Computed values

Task: estimate the LAK result for beta1-ZnNi (P4/mmm, #123).
Answer: ΔE_f -0.19 eV/atom

Q: What does GGA-PBE give for ordered Cu₃Sn₀.₅Ge₀.₅ (Pmm2, #25) (uniaxially strained by +3% along [001])?
A: The unit cell dimension a is 4.252 Å, the lattice constant b is 5.457 Å, the c is 4.809 Å, the theoretical density is 8.520 g cm⁻³, the mean nearest-neighbour distance is 2.623 Å and the shortest Cu–X distance (X in the first shell) is 2.593 Å.

Q: What does PET-OMat-S (machine-learned potential) give for AlAu₄Ag (P6̄m2, #187)?
A: The ΔE_f is -0.15 eV/atom.

Q: What does GGA-PBEsol give for ScInGa2O6 (R3)?
A: The ΔE_f is -2.27 eV/atom.

Q: What does r²SCAN give for K₂TeBr₆ (Fm3̄m, #225) (2 GPa)?
A: The unit cell dimension a is 10.40 Å, the theoretical density is 4.040 g cm⁻³, the mean nearest-neighbour distance is 2.900 Å and the average Te-site bond length (6 nearest neighbors) is 2.678 Å.
In experiments on K2TeBr6 (Fm-3m) at ambient pressure, a = 10.746 Å (diffraction).

Q: What does GGA-PBE give for TaAlN2 (P-6) (remark: doubtful)?
A: The density of electronic states g(E) within roughly 0.4 eV on either side of the Fermi level is 0.278 states/eV per atom.

Task: estimate the optB88-vdW result for Mo₃TiSe₈ (P6̄m2, #187) (remark: without LO-TO splitting).
Answer: ω_max(Γ) 328 cm-1

Task: estimate the GGA-PBE result for Ni₂Pt₂GeSi₃ (Pm, #6).
Answer: density of electronic states g(E) within roughly 0.2 eV on either side of the Fermi level 0.276 states/eV per atom

Q: What does PET-OMAD-S (machine-learned potential) give for GaBPSb (Pmm2, #25) (remark: doubtful: it relaxed to a cell whose proportions differ from the given one's by over 8%)?
A: The compression modulus is 88 GPa.

Task: estimate the r²SCAN result for BaTiO3 (I4/m) (-2% biaxial strain in the (001) plane).
Answer: lattice strain perpendicular to the (001) planes 1.458 %

Task: estimate the LDA result for Zr₃HfBa₄O₁₂ (Im3̄m, #229).
Answer: ΔE_f -3.72 eV/atom

Task: estimate the MACE-MPA-0 (machine-learned potential) result for MgCd4O5 (R3m).
Answer: ΔE_f -1.43 eV/atom

Q: What does GGA-PBEsol give for Sn3Si3C4Ge2 (P3m1)?
A: The density of electronic states g(E) within roughly 0.4 eV on either side of the Fermi level is 0.156 states/eV per atom.

Task: estimate the PBE+D3(BJ) result for TiSSe (P3m1, #156).
Answer: computed bandgap energy 0.00 eV

Q: What does rSCAN give for TiV₂HfO₈ (Pm, #6) (8 GPa)?
A: The magnetic moment is 0.17 Bohr magnetons per atom.

Task: estimate the GGA-PBE result for LaB6 (Pm-3m) (+4.5% shear strain between [110] and [001]).
Answer: mean nearest-neighbour distance 1.849 Å, shortest B–X distance (X in the first shell) 1.660 Å and longest B bond length in the first coordination shell 1.769 Å

Task: estimate the LDA result for NiPdSi (F4̄3m, #216).
Answer: theoretical density 7.791 g cm⁻³, mean nearest-neighbour distance 2.374 Å, unit cell dimension a 5.482 Å and average Pd-site bond length (4 nearest neighbors) 2.374 Å

Task: estimate the r2SCAN+rVV10 result for Sc₂SrB₂O₇ (R32, #155).
Answer: conduction-band effective mass 0.61 m_0

Q: What does GGA-PBE give for AuSbTe2 (R3m) (-0.5% biaxial strain in the (0001) plane)?
A: The volume per atom is 27.7 Å³/atom.

Q: What does r²SCAN give for InPO₃ (R3m, #160) (remark: doubtful: it includes the strain energy of another functional's geometry)?
A: The ΔE_f is -1.76 eV/atom.

Q: What does PBE+U give for InFeNa₂F₇ (Imma, #74)?
A: The unit cell dimension a is 7.559 Å, the lattice constant b is 10.89 Å and the c is 7.807 Å.

Task: estimate the GGA-PBE result for Nb₂O₅ (Pbam, #55) ((010) biaxial strain, ε = -0.75%) (remark: doubtful).
Answer: conduction-band effective mass 1.03 m_0
As measured, unstrained Nb2O5 (phase not stated) has an electron mass of 3 m_e (density-of-states).

Task: estimate the PET-OMat-S (machine-learned potential) result for ZnNiSe₂ (R3̄m, #166) ((0001) biaxial strain, ε = -2.4%).
Answer: min. optical phonon freq. at Γ (imag. as negative) 73.27 cm-1

Q: What does RPBE give for CrNbSe₂ (P6̄m2, #187) ((101̄0) biaxial strain, ε = +2%) (remark: not the ground state)?
A: The magnetic moment is 1.07 Bohr magnetons per atom.

Q: What does GGA-PBEsol give for NaCrSe2 (R-3m) (-0.75% uniaxial strain along [1-100])?
A: The magnetic moment is 0.75 Bohr magnetons per atom.
In the lab, unstrained NaCrSe2 (R-3m) shows a saturation moment per atom of 0.75 μB (single crystal, in a saturating field, 2 K, SQUID magnetometry).

Q: What does GGA-PBEsol give for ordered Sc₀.₅Ga₀.₅N (P4/mmm, #123) (uniaxially strained by -1.6% along [100])?
A: The strain-induced change in total energy is 3.360 meV/atom and the uniaxial normal stress (compression negative) is -6.384 GPa.

Q: What does GGA-PBE give for Al₂GaSb₃ (P3m1, #156) (uniaxially strained by +2.4% along [0001])?
A: The strain-induced change in total energy is 4.625 meV/atom and the uniaxial normal stress (compression negative) is 2.069 GPa.

Task: estimate the HSEsol result for Nb2WVO8 (Cmm2) (-1.5% biaxial strain in the (001) plane).
Answer: computed bandgap energy 0.00 eV

Q: What does MACE-MPA-0 (machine-learned potential) give for VTiZrN₃ (P3m1, #156) ((112̄0) biaxial strain, ε = -3%)?
A: The strain-induced change in total energy is 26.66 meV/atom and the mean in-plane stress (negative in compression) is -15.05 GPa.

Task: estimate the GGA-PBE result for Ni₁₇Co₆Zr₆ (Fm3̄m, #225).
Answer: unit cell dimension a 11.46 Å

Q: What does GGA-PBEsol give for Ag2CO3 (P-1)?
A: The computed bandgap energy is 1.01 eV.
In experiments on Ag2CO3 (monoclinic, P21/m), the band gap is 2.36 eV (powder, UV-vis diffuse reflectance).

Q: What does GGA-PBEsol give for PtTiP₂Cl₂ (P2/m, #10) (using the ZrPtP₂Cl₂ cell parameters)?
A: The computed bandgap energy is 0.00 eV.